Within DFT-r2SCAN, Na2ZrSeO6 in R-3 ((0001) biaxial strain, ε = -1%) is found to have a computed electronic band gap of 2.49 eV.
Within PBEsol+DMFT, RuCo4Cu4 in I4/mmm is found to have a computed electronic band gap of 0.00 eV.
Within DFT-HSE06, Ba2CaMnO6 in Fm-3m is found to have a computed electronic band gap of 0.00 eV.
In experiments on C22F14 (P21/c), the optical gap is 1.78 eV (film, spectroscopic ellipsometry). C22F14 (tetradecafluoropentacene) in C2/m was studied in DD-r²SCANH, where its computed electronic band gap equals 4.24 eV.
C8H6S2 in P21/c ([001], [010] shear strain component = +2.4%) was studied in r²SCAN+D3(BJ), where its computed electronic band gap equals 2.66 eV.
When LaIrSi (LaIrSi (ZrOS) type, P213) at ambient pressure is measured, the band gap is 0 eV (a metal, no gap). LaIrSi in P213 (under 2 GPa) was studied in revTPSS, where its computed electronic band gap equals 0.00 eV.
Hf6ZrTiN2 in I4/mmm was studied in HSE03, where its computed electronic band gap equals 0.00 eV.
ordered As2Te1.5S1.5 in Cm ((001) biaxial strain, ε = +2.4%) was studied in DFT (LDA), where its computed electronic band gap equals 0.53 eV.